Simulation summary

compound  symmetry  case  method  result  measured
rock-salt InN  Fm-3m  -  DFT-PBEsol  longitudinal speed of sound in a polycrystal 6.141 km/s; transverse speed of sound in a polycrystal 3.516 km/s; elastic Debye temperature 501.2 K; density of states within about 0.2 eV of the Fermi level 0.009 states/eV per atom  InN (P63mc): Debye temperature 660 K (298 K)
cubic perovskite AlLaO₃  -  same cell size and shape as YAlO₃  MACE-MPA-0 (machine-learned potential)  longitudinal speed of sound in a polycrystal 8.236 km/s; transverse speed of sound in a polycrystal 4.698 km/s; elastic Debye temperature 716.2 K  -
spinel Rh₂MgO₄  -  -  CHGNet 0.3.0 (machine-learned potential)  longitudinal speed of sound in a polycrystal 5.394 km/s; transverse speed of sound in a polycrystal 2.197 km/s; elastic Debye temperature 327.1 K  -
rock-salt LuS  Fm-3m  -  PET-MAD-S 1.6 (machine-learned potential)  longitudinal speed of sound in a polycrystal 4.471 km/s; transverse speed of sound in a polycrystal 2.465 km/s; elastic Debye temperature 304.4 K  -
NbC  Fm3̄m, #225  same cell size and shape as VC  PET-OMAD-S (machine-learned potential)  longitudinal speed of sound in a polycrystal 10.63 km/s; transverse speed of sound in a polycrystal 5.240 km/s; elastic Debye temperature 851.0 K  unstrained NbC (NaCl type, Fm-3m): Debye temperature 740 K (from elastic constants)
lonsdaleite Si  -  -  DFT-PBE  longitudinal speed of sound in a polycrystal 8.653 km/s; transverse speed of sound in a polycrystal 5.189 km/s; elastic Debye temperature 624.4 K  Si (Fd-3m): longitudinal speed of sound 8.97 km/s, Debye temperature 645 K (compiled low-temperature limit); Si (diamond, Fd-3m): transverse speed of sound 5.845 km/s (298 K)
L12 PdCu3  Pm-3m  -  MACE-MPA-0 (machine-learned potential)  longitudinal speed of sound in a polycrystal 4.763 km/s; transverse speed of sound in a polycrystal 2.422 km/s; elastic Debye temperature 344.4 K  PdCu3 (disordered fcc (A1), Fm-3m): Debye temperature 323 K (calorimetric)
CsCl-type CaHg  Pm-3m  -  PET-OMAD-S (machine-learned potential)  longitudinal speed of sound in a polycrystal 2.968 km/s; transverse speed of sound in a polycrystal 1.687 km/s; elastic Debye temperature 189.1 K  -